{"formula": "Ce2Co3Ge5", "sg": "Ibam", "xc": "DFT-r2SCAN", "E_f [eV/atom]": -0.54}
{"formula": "Ag1 Au1 In2 S4", "sg": "I-42m, no. 121", "xc": "r²SCAN+rVV10", "electron eff. mass (ab plane) [m_0]": 0.053, "effective electron mass in the c direction [m_0]": 0.13}
{"formula": "MgAu3In", "sg": "Cm", "xc": "DFT-r2SCAN", "stiffness matrix element C11 [GPa]": 134, "stiffness matrix element C12 [GPa]": 83.8, "stiffness matrix element C13 [GPa]": 78.7, "stiffness matrix element C22 [GPa]": 124, "stiffness matrix element C23 [GPa]": 98.3, "stiffness matrix element C33 [GPa]": 119}
{"formula": "K1 O2 Pa1 Se1", "sg": "P4mm, no. 99", "xc": "DFT-r2SCAN", "E_f [eV/atom]": -2.79}
{"formula": "Na2CaNpF8", "sg": "I-4m2", "xc": "r²SCAN+U", "hull distance [meV atom⁻¹]": 0.0, "calculated density [g/cm³]": 4.88}
{"formula": "Fe1 Ga1 Ir1 Ta1", "sg": "F-43m, no. 216", "xc": "DFT-r2SCAN", "Ga 4s orbital occupancy per atom": 1.1, "gallium 4s band centre (filled states only, Fermi level at zero) [eV]": -8.09, "Ga 4p orbital occupancy per atom": 2.6, "gallium 4p band centre (filled states only, Fermi level at zero) [eV]": -4.25}
{"formula": "ZnH₂C₄O₄", "sg": "C2/c, no. 15", "measured": "volume 10.84 Å³/atom (298 K, diffraction)", "xc": "DFT-r2SCAN", "cell volume per atom [Å³ per atom]": 10.9}
{"formula": "Al1 Cu4 Y2 Zn3", "sg": "P-4m2, no. 115", "xc": "DFT-r2SCAN", "d_NN(Cu–Zn) [Å]": 2.41, "d_NN(Cu–Al) [Å]": 2.48, "d_NN(Y–Cu) [Å]": 3.04}